## 2H beta-GaSe, nanosheet, N = 4 layers
r²SCAN+D3(BJ) results
computed minimum direct band gap: 1.622 eV
lab value: bulk GaSe (P63/mmc): smallest direct gap = 1.97 eV (powder, diffuse reflectance)

## TeSe (space group No. 123)
PET-OMAD-S (machine-learned potential) results
remark: doubtful: the cell and its end members may not have kept one structure
mixing energy relative to Te and Se in the Pm-3m structure: -14.25 meV atom⁻¹